DFT results

At the r²SCAN level, BaMgSi (barium magnesium silicide) in P4/nmm shows an a of 4.650 Å, a cell parameter along the c axis of 7.862 Å, a theoretical density of 3.706 g/cm3 and a mean nearest-neighbor separation of 3.031 Å. Measurements on it find a = 4.61, c = 7.87 Å (diffraction) and a density of 3.76 g/cm³ (anti-PbFCl type, from cell volume, X-ray).

According to r²SCAN, Au2BInS4 in I-4 has a calculated bandgap of 0.36 eV.

According to AM05, AlB2-type scandium diboride in P6/mmm has a density of states within about 0.2 eV of the Fermi energy of 0.307 states/eV per atom and a Fermi-surface average of v_F of 6.116 10⁵ m/s.

According to GGA-PBEsol, half-Heusler TiRhSb in F-43m has a stiffness matrix element C44 of 65.31 GPa, a Poisson's ratio (Voigt–Reuss–Hill average) of 0.329, a polycrystalline P-wave velocity of 5.425 km s⁻¹, a v_t (polycrystal) of 2.737 km s⁻¹ and a Debye temperature from elastic constants of 344.8 K.